DFT results

Q: What does HSE06 hybrid DFT give for TiSiC2 (P3m1, #156) (-1% uniaxial strain along [0001])?
A: The calculated band gap Eg is 1.9 eV.

Task: estimate the revTPSS result for InGaAsSb (R3m) (on the lattice of InGaPSb).
Answer: calculated band gap Eg 0.0 eV

Task: estimate the PBE0@PBE result for ZrSi2N4 (Pm, #6) (on the lattice of GeSi2N4).
Answer: calculated band gap Eg 3.4 eV

Q: What does PBE+D3(BJ) give for GeSi2O6 (C2, #5) (+4.5% shear strain between [010] and [100])?
A: The calculated band gap Eg is 4.7 eV.

Task: estimate the BLYP+SOC result for B2S2Te (I41md, #109).
Answer: calculated band gap Eg 1.9 eV

Task: estimate the PBE0 result for ordered WSe0.5Te1.5 (P3m1, #156) (at 4 GPa).
Answer: calculated band gap Eg 1.4 eV

Experiment gives TiBaO3 (tetragonal, P4mm) at ambient pressure a band gap of 3.2 eV.
Task: estimate the GW (G0W0 from PBE) result for tetragonal perovskite TiBaO3 (at 8 GPa).
Answer: calculated band gap Eg 3.2 eV

Task: estimate the HSE06@PBE result for ordered Ba0.5Sr0.5HfO3 (P4/mmm, #123).
Answer: calculated band gap Eg 5.5 eV

Experiment gives TlBr (Pm-3m) a band gap of 2.68 eV (cubic, 298 K).
Task: estimate the DFT (PBE) result for CsCl-type TlBr (Pm-3m, #221).
Answer: calculated band gap Eg 1.9 eV

Q: What does rev-vdW-DF2 give for ordered In0.5Ga0.5Se (P3m1, #156) (-3% uniaxial strain along [11-20])?
A: The calculated band gap Eg is 0.4 eV.

In experiments on unstrained SnTe (rock salt, Fm-3m), the band gap is 0.18 eV.
Task: estimate the B3PW91 result for rocksalt SnTe (Fm-3m, #225) (+1.6% uniaxial strain along [110]) (remark: doubtful: the run may have ended in a false, metastable or unconverged electronic or spin state).
Answer: calculated band gap Eg 0.0 eV

Task: estimate the AM05 result for WTiLi2O6 (P4/m, #83) (on the lattice of Li2SnWO6).
Answer: calculated band gap Eg 1.5 eV

Q: What does HSE06 hybrid DFT give for ordered Cd0.2Zn0.8O (I-4m2, #119)?
A: The calculated band gap Eg is 1.9 eV.

When SnS2 (2H polytype, hexagonal layered, P-3m1) is measured, the band gap is 2.48 eV (single crystal, 0 K, FTIR optical absorption).
Task: estimate the HSE06@PBE result for SnS2 (I-42d).
Answer: calculated band gap Eg 2.8 eV

Experimentally, SbSI (Pnma) has an optical gap of 1.95 eV (paraelectric, 300 K, optical absorption edge).
Task: estimate the r²SCAN+D3(BJ) result for paraelectric SbSI.
Answer: calculated band gap Eg 1.9 eV

Q: What does DFT (PBEsol) give for Ir3CaSrO8 (R3m, #160)?
A: The calculated band gap Eg is 0.0 eV.